* IrSb (iridium antimonide) in P63mc: r2SCAN meta-GGA near-Fermi-level density of states (DOS, window half-width ≈ 0.2 eV) 0.436 states/eV per atom, average electron speed at the Fermi level 7.505 10⁵ m/s, relative total energy (P63/mmc phase taken as zero) 429.2 meV/atom
* Y2H2FBr3 in P3m1: HSE06+D3 theoretical density 4.596 g/cm3, average nearest-neighbour interatomic distance 2.465 Å, cell parameter a 3.734 Å, unit cell dimension c 13.12 Å, average nearest-neighbor distance at the 3-coordinate Y site 2.156 Å
* Pd6AuPt in P4/mmm: DFT (PBEsol) near-Fermi-level density of states (DOS, window half-width ≈ 0.2 eV) 1.818 states/eV per atom, polycrystalline shear modulus in the Voigt-Reuss-Hill approximation 55.88 GPa, E_VRH 154.1 GPa, C11 252.9 GPa, C12 191.8 GPa, C13 189.4 GPa
* Ca-Mg-Ga-Al compound CaMgGa2Al in I-4m2: r2SCAN meta-GGA near-Fermi-level density of states (DOS, window half-width ≈ 0.2 eV) 0.216 states/eV per atom
* Au3In in Pmmn, +1.5% biaxial strain in the (001) plane: SOGGA average volume per atom 18 Å3/atom; vs expt.: unstrained Au3In (Pmmn): volume 17.98 Å³/atom (diffraction)
* θ-Al2O3 in C2/m, +2.4% uniaxial strain along [100]: r2SCAN meta-GGA computed direct band gap 5.743 eV; vs expt.: unstrained Al2O3 (α (sapphire), R-3c): band gap 8.8 eV
* Mn2STe in Pmc21: vdW-DF-C09 enthalpy of formation -0.1 eV per atom
* Ta2SnO6 (tantalum tin oxide) in C2/m: r2SCAN meta-GGA average volume per atom 15 Å3/atom; vs expt.: Ta2SnO6 (Cc): volume 12.85 Å³/atom (diffraction)
* Li2Sn3GeTe6 in C2/m: PET-OMAD-S (machine-learned potential) bulk modulus K 43 GPa
* Hf5Al2N3 in R-3m: WC near-Fermi-level density of states (DOS, window half-width ≈ 0.2 eV) 0.330 states/eV per atom
* Ta5RuGe2 (tantalum ruthenium germanide) in P-4m2, on the lattice of V5RuGe2: HSE06 hybrid DFT computed energy band gap 0.0 eV
* SrRuTeO6 in P312, -2.25% biaxial strain in the (0001) plane, other dimensions held: DFT-LDA largest local magnetic moment (spin contribution) 1.395 Bohr magnetons
* VTaCS2 in P3m1: r2SCAN+D3(BJ) theoretical density 6.972 g/cm3, average nearest-neighbour interatomic distance 2.252 Å, cell parameter a 3.172 Å, unit cell dimension c 8.422 Å, average nearest-neighbor distance at the 3-coordinate S site 2.419 Å
* Mg2CdCo4O7 (magnesium cadmium cobalt oxide) in R3m: MACE-MPA-0 (machine-learned potential) C44 32.36 GPa, Poisson's ratio (Voigt–Reuss–Hill average) 0.363, polycrystalline P-wave velocity 6.223 km/s, polycrystalline transverse sound velocity 2.884 km/s, Debye characteristic temperature from elastic data 412.9 K
* Mo-Co compound Mo7Co6 in R-3m, +1.5% uniaxial strain along [1-100]: CHGNet 0.3.0 (machine-learned potential) average volume per atom 13 Å3/atom
* Sc2CoGaGe (scandium cobalt gallium germanide) in C2/m, -4.5% uniaxial strain along [100], other dimensions held: r2SCAN meta-GGA average nearest-neighbour interatomic distance 2.474 Å, minimum distance from Co to its nearest neighbors 2.335 Å, longest Co–X distance (X = first-shell neighbor) 2.495 Å
* SrRhPdO6 (strontium rhodium palladium oxide) in P312: HSE06 hybrid DFT (remark: doubtful: it includes the strain energy of another functional's geometry) enthalpy of formation -1.0 eV per atom
* InPbTe2 in P4/mmm: DFT (PBEsol) average volume per atom 31 Å3/atom
* Ni-Co compound Ni7Co in R-3m, on the lattice of Mn7Co: HISS (remark: doubtful: the cell isn't fully relaxed) computed energy band gap 0.0 eV
* Ti-Ni-In compound Ti3Ni2In3 in P-62m, on the lattice of Ti3Rh2In3: r2SCAN meta-GGA near-Fermi-level density of states (DOS, window half-width ≈ 0.2 eV) 0.592 states/eV per atom, spin polarisation in the vicinity of the Fermi level 7.57 %, largest local magnetic moment (spin contribution) 0.398 Bohr magnetons
* Pb2TiSnO6 (lead titanium tin oxide) in Pmm2: MACE-MPA-0+D3(BJ) (machine-learned potential) average volume per atom 13 Å3/atom
* Zr-Ru-Co-In compound ZrRuCoIn in F-43m: vdW-DF2 (remark: doubtful: it includes the strain energy of another functional's geometry) enthalpy of formation -0.1 eV per atom
* HfTi2Ni4Sb4 (hafnium titanium nickel antimonide) in Ama2: HSE06 hybrid DFT enthalpy of formation -0.7 eV per atom
* Pu-Al compound PuAl2 in Cmmm: optB86b-vdW computed energy band gap 0.0 eV; vs expt.: PuAl2 (MgCu2 type, Fd-3m): band gap 0 eV (metallic, no gap)
* AuCuO (gold copper oxide) in Cmcm: SOGGA11 enthalpy of formation 0.1 eV per atom
* Ag2CdSiS3Te in Pc: PET-OMat-S (machine-learned potential) bulk modulus K 39 GPa
* Sr-Au-Ni compound SrAuNi4 in P-6m2: DFT (PBEsol) net magnetic moment μ 0.3 Bohr magnetons per atom
* FeCoSi (iron cobalt silicide) in P3m1: PET-OMat-S (machine-learned potential) average volume per atom 11 Å3/atom
* InGaS3 (indium gallium sulfide) in P61, -1.5% uniaxial strain along [0001]: DFT (PBEsol) hole effective mass (harmonic mean over directions) 1.665 m₀, energy difference ΔE with respect to the unstrained lattice 0.941 meV/atom, uniaxial stress σ (positive in tension) -0.756 GPa
* Ru-Ni compound Ru3Ni in Imm2: DFT (PBEsol) (remark: without LO-TO splitting) top zone-centre optical mode 274 1/cm
* AgCd2AlSe4 in Cm, -1.5% uniaxial strain along [100]: r2SCAN meta-GGA energy difference ΔE with respect to the unstrained lattice 0.823 meV/atom, uniaxial stress σ (positive in tension) -0.599 GPa
* C18H16Cl2N4Pd in P-1, at 0.5 GPa: DFT-LDA (remark: doubtful) electron effective mass 8.94 m₀